Simulation summary

trigonal Hf₂Mo (space group P3̄m1) by BEEF-vdW => E_form 0.03 eV/atom
trigonal CdHg₂Se₃ (space group P3m1) by DFT-LDA => volume per atom 27.2 Å³ per atom
Sr2CuInO3Se (space group P4/nmm) by MACE-MPA-0 (machine-learned potential) => E_form -1.89 eV/atom
wurtzite magnesium selenide, (112̄0) biaxial strain, ε = -0.75% by BEEF-vdW => volume per atom 26.9 Å³ per atom
rhombohedral SrLa₂SnO₆ (space group R3̄), -1.5% strain applied along the [112̄0] axis by r2SCAN+SOC => volume per atom 15.5 Å³ per atom
rhombohedral Y₂Ga₂AlSb₅ (space group R3m) by rev-vdW-DF2 => calculated VBM–CBM gap 0.27 eV
hexagonal SrPd₂Al (space group P6₃/mmc) by DFT (PBEsol) => volume per atom 21.3 Å³ per atom
cubic MgZrNi₂ (space group Fm3̄m) by DFT (r2SCAN) (remark: without LO-TO splitting) => ω_max(Γ) 301 cm^-1
B3 beryllium telluride, (111) biaxial strain, ε = +0.5% by DD-PBE0 => calculated VBM–CBM gap 2.72 eV [measured: unstrained BeTe (zincblende, F-43m): band gap 2.7 eV]
hexagonal SrZnOTe (space group P6₃mc) by PET-OMAD-S (machine-learned potential) => minimum optical phonon frequency ω_min at the Γ point (imaginary modes negative) 40.65 cm^-1, isotropic average of the lattice thermal conductivity tensor at 300 K 3.592 W/m-K, lattice thermal conductivity perpendicular to the c axis at 300 K 4.537 W/m-K, lattice thermal conductivity parallel to c (300 K) 1.704 W/m-K, isotopically pure lattice thermal conductivity κ_pure at 300 K, averaged over x, y and z 3.644 W/m-K
monoclinic PbSn₅Se₆ (space group C2/m) by SCAN+rVV10 => E_form -0.40 eV/atom
monoclinic Sr₅Se₂S₂Te (space group Cm) by DFT (r2SCAN) => static k value 11.6